PET-OMat-S (machine-learned potential) predicts that Ga2Sc8AlYN12 (C2/m, No. 12) (remark: without LO-TO splitting) has an ω_max(Γ) of 642 cm^-1.

PBEsol+D3(BJ) predicts that Zn2PCl (P3m1, No. 156) (+3% biaxial strain in the (0001) plane) has an energy relative to the unstrained structure of 16.57 meV atom⁻¹ and an average of the two in-plane principal stresses (tension taken as positive) of 4.056 GPa.

PBE gives Na2FBr (Pmmn, No. 59) (-1.6% biaxial strain in the (100) plane) a unit-cell parameter a of 3.710 angstrom, a cell parameter along the b axis of 5.592 angstrom, a c-axis length of 7.625 angstrom, a calculated density of 3.042 g/cm³, a nearest-neighbor distance averaged over all atoms of 2.495 angstrom and a minimum distance from Na to its nearest neighbors of 2.341 angstrom.

PET-OMAD-S (machine-learned potential) predicts that AlGa2N3 (P3m1, No. 156) has an average volume per atom of 11 Å3/atom.

revPBE predicts that an isolated sheet of MoSeTe (+1.5% uniaxial strain in its plane, at right angles to a shortest lattice vector, other dimensions held) (remark: doubtful) has an electron affinity (EA) of 4.3 eV.

WC gives La2YLuO6 (P3m1) an effective mass of electrons of 1.68 mₑ.

PBEsol gives AlMn2P2 (Cmmm, No. 65) (remark: doubtful: it includes the strain energy of another functional's geometry) a ΔE_f of 0.0 eV/atom.

PBE+D3(BJ) gives Na2K2OBr2 (I4/mmm, No. 139) (remark: doubtful) an orientationally averaged effective hole mass (harmonic average) of 1.504 mₑ.

Measurements on SnS (orthorhombic alpha, Pnma) find a smallest direct gap of 1.5 eV. r²SCAN+rVV10 predicts that beta-SnS (Cmcm, No. 63) (remark: doubtful) has a calculated lowest direct band-gap energy E_dir of 1.077 eV.

r2SCAN predicts that Ga3LaTe4 (I422, No. 97) has a calculated density of 6.299 g/cm³, a nearest-neighbor distance averaged over all atoms of 2.916 angstrom, a unit-cell parameter a of 8.082 angstrom, a c-axis length of 6.930 angstrom and an average distance from the La site to its 14 nearest neighbors of 3.603 angstrom.

RPBE gives CrVRbO6 (Imma, No. 74) a ΔE_f of -1.7 eV/atom.

PBEsol predicts that CuF2 (P42/mnm, No. 136) (+2.4% biaxial strain in the (001) plane) has a net spin moment of 0.3 Bohr magnetons per atom.

PBEsol predicts that Cd2Sb2O7 (Fd-3m) has an isotropic shear modulus μ (Hill approximation) of 85.69 GPa, a Young's modulus E in the Hill approximation of 220.0 GPa, an elastic constant C11 of 277.9 GPa, an elastic constant C12 of 115.3 GPa and an elastic constant C44 of 88.76 GPa.

PBEsol gives NbSi2C3 (P3m1, No. 156) a ΔE_f of 0.0 eV/atom.

PBE+U predicts that WGdBC (Pnma, No. 62) has an average volume per atom of 15 Å3/atom.

LAK gives SnTiTe4 (P3m1, No. 156) (remark: doubtful: it includes the strain energy of another functional's geometry) a ΔE_f of -0.2 eV/atom.

PET-OMat-S (machine-learned potential) gives AlGaO3 (Cm, No. 8) (+0.75% biaxial strain in the (001) plane) an average volume per atom of 10 Å3/atom.

LDA predicts that tetragonal TiBaO3 has an energy per atom referenced to the Pm-3m structure of -1.38 meV atom⁻¹.

r2SCAN gives ZrN (P63/mmc) a N(E) within ~0.2 eV of E_F of 0.327 states/eV per atom.

Measurements on unstrained MgO (rocksalt, Fm-3m) find a highest zone-centre phonon of 396 cm⁻¹ (single crystal, 300 K, infrared spectroscopic ellipsometry). LDA gives MgO (+3% biaxial strain in the (111) plane) (remark: without LO-TO splitting) an ω_max(Γ) of 363 cm^-1.

PBEsol predicts that PbNbS2 (P63/mmc, No. 194) has a N(E) within ~0.2 eV of E_F of 0.320 states/eV per atom.

PET-OMat-S (machine-learned potential) gives SnMnO4 (Cmmm, No. 65) a bulk modulus B_0 of 174 GPa.

rev-vdW-DF2 predicts that Mo4SSeTe6 (P3m1, No. 156) (+2.25% uniaxial strain along [11-20], other dimensions held) has an energy relative to the unstrained structure of 4.539 meV atom⁻¹ and a σ_uniaxial (tensile > 0) of 2.813 GPa.

PET-OMat-S (machine-learned potential) predicts that NiBe12 (I4/mmm, No. 139) has a lowest q = 0 optical phonon frequency ν_opt (minus sign if imaginary) of 95.75 cm^-1.

PBEsol gives Cu2Mg3O5 (R-3m, No. 166) a calculated density of 4.978 g/cm³, a nearest-neighbor distance averaged over all atoms of 2.096 angstrom, a unit-cell parameter a of 2.992 angstrom, a c-axis length of 36.14 angstrom and an average distance from the Cu site to its 6 nearest neighbors of 2.122 angstrom.

MACE-MPA-0 (machine-learned potential) gives Ni5Pt4Fe2Pd (Pmm2, No. 25) a bulk modulus B_0 of 210 GPa.

PBEsol gives Nb2CN (R-3m, No. 166) (-2.25% biaxial strain in the (0001) plane) a N(E) within ~0.4 eV of E_F of 0.408 states/eV per atom and an average of the two in-plane principal stresses (tension taken as positive) of -12.45 GPa.

PW91 gives Fe2RuBiO6 (R3, No. 146) (remark: not the ground state; doubtful: the run may have ended in a false, metastable or unconverged electronic or spin state) a net spin moment of 0.7 Bohr magnetons per atom.

MACE-MPA-0 (machine-learned potential) gives PdCoFe2 (Pmmm, No. 47) a ΔE_f of 0.0 eV/atom.

PBEsol gives CuNi2Ga (Fm-3m, No. 225) a calculated electronic band gap of 0.0 eV.

PBE gives TiRb2F6 (P-3m1, No. 164) (on the lattice of Rb2HfF6) a nearest-neighbor distance averaged over all atoms of 2.178 angstrom and an average distance from the Ti site to its 6 nearest neighbors of 1.902 angstrom.

WC gives CuRh2 (I4/mcm, No. 140) (+1% biaxial strain in the (100) plane) a net spin moment of 0.5 Bohr magnetons per atom.